First-principles data

We ran Stillinger-Weber (force field) on Hg3ZnSTeSe2 (space group Amm2) and found that its Hill shear modulus is 20.00 GPa, its VRH-averaged elastic modulus E is 53.77 GPa, its Poisson's ratio (Hill) is 0.344, its v_L (polycrystal) is 3.337 km s⁻¹, its speed of sound (shear waves, polycrystal) is 1.627 km s⁻¹ and its elastic-constant Debye temperature T_D is 181.3 K. We ran HSE06 on Zr₈Nb (space group I4/mmm) and found that its electronic density of states near the Fermi level (within about 0.2 eV) is 1.272 states/eV per atom. We ran MS-PBEl on TiCo₂PtSi₅ (space group P3m1) (using the TiCo₂NiSi₅ cell parameters) and found that its electronic density of states near the Fermi level (within about 0.2 eV) is 0.373 states/eV per atom. We ran r²SCAN on Mn₂Cu₉Sb (space group P4/mmm) (at a pressure of 3 GPa) and found that its mean atomic volume is 12.9 Å³ per atom. We ran PBEsol on LaRuSn (space group P4/nmm) and found that its electronic density of states near the Fermi level (within about 0.2 eV) is 0.975 states/eV per atom, its Hill shear modulus is 27.34 GPa, its VRH-averaged elastic modulus E is 73.05 GPa, its C11 is 137.0 GPa, its C12 is 69.01 GPa and its C13 is 39.07 GPa. When SbAlPAs (space group R3m) is calculated with r2SCAN+rVV10, the formation enthalpy is 0.11 eV/atom. We ran EV93 on BaScCuS3 (space group Cmcm) and found that its calculated direct band gap is 1.245 eV. When BaScCuS3 (Cmcm) is measured, the optical gap is 2.06 eV (at an unstated temperature, by diffuse reflectance, on a powder). When AgSc₂AsSe₂ (space group I4̄m2) (using the AgIn₂AsSe₂ cell parameters) is calculated with HSE06, the calculated direct band gap is 2.534 eV. When Ti₂VSSe₅ (space group P3m1) (under +4.5% shear between [112̄0] and [11̄00]) is calculated with OFR2, the total magnetic moment per atom is 0.12 μ_B/atom. We ran HSE06+D3 on C₂₈H₁₂F₄N₄O₂S₂ (space group P1̄) (at a pressure of 2 GPa) and found that its distance from fluorine to the furthest atom in its first coordination sphere is 1.329 Å and its ΔV/V_0 is -11.10 %. We ran PET-OMat-S (machine-learned potential) on Co₃Pt₂Pd₅ (space group P4/mmm) and found that its Hill shear modulus is 73.56 GPa, its VRH-averaged elastic modulus E is 191.9 GPa, its C11 is 300.2 GPa, its C12 is 78.00 GPa, its C13 is 126.8 GPa and its C33 is 215.1 GPa. When MnGa₂SbO₈ (space group Cmmm) is calculated with LDA, the total magnetic moment per atom is 0.17 μ_B/atom. We ran WC on W₃Ru₄Ti (space group I4/mmm) (using the Nb₃Ru₄Ti cell parameters) and found that its electronic density of states near the Fermi level (within about 0.2 eV) is 0.815 states/eV per atom. When Ti3Zr3VBi2 (space group P-62m) is calculated with r²SCAN, the calculated energy gap is 0.00 eV. We ran r2SCAN+D3(BJ) on Mo₃SSe₅ (space group Cm) (+1.5% biaxial strain parallel to (001)) (remark: doubtful) and found that its CBM effective mass is 0.66 m_0. When MnO₄ (space group P2/m) (ferromagnetic (100) planes stacked antiferromagnetically) is calculated with LDA, the total magnetic moment per atom is 0.00 μ_B/atom. When Ca8Co (space group Fm-3m) (+0.75% uniaxial strain along [110]) is calculated with PET-OMAD-S (machine-learned potential), the mean atomic volume is 36.6 Å³ per atom. When BaIrBi₂ (space group Cmcm) is calculated with PET-OMat-S (machine-learned potential), the mean atomic volume is 30.8 Å³ per atom. When AlBiS (space group Cmc21) (-2% biaxial strain in the (001) plane) is calculated with PBEsol, the electronic density of states near the Fermi level (within about 0.2 eV) is 0.127 states/eV per atom and the direction-averaged in-plane stress σ_ip (positive for tension) is -2.000 GPa. When alpha-plumbous oxide (space group P4/nmm) (under +4.5% shear between [100] and [001]) is calculated with LDA (VWN), the calculated direct band gap is 2.228 eV. As measured, unstrained PbO (P4/nmm) has a smallest direct gap of 2.84 eV (300 K, optical absorption). When SiHBr3 (space group P63) (at 4 GPa) is calculated with HSE06+D3, the lowest ω_opt(Γ) (< 0 if imaginary) is 55.18 1/cm. When Ti2Cu4Ni2B (space group I4/mmm) is calculated with HSE06, the mean atomic volume is 12.1 Å³ per atom. We ran HSE06 on W₂IrPt (space group Pmmm) and found that its electronic density of states near the Fermi level (within about 0.2 eV) is 0.387 states/eV per atom and its avg. Fermi velocity v_F is 6.726 10⁵ m/s. When Sc₂FeIr (space group P4/mmm) is calculated with PBEsol, the lowest ω_opt(Γ) (< 0 if imaginary) is 131.4 1/cm.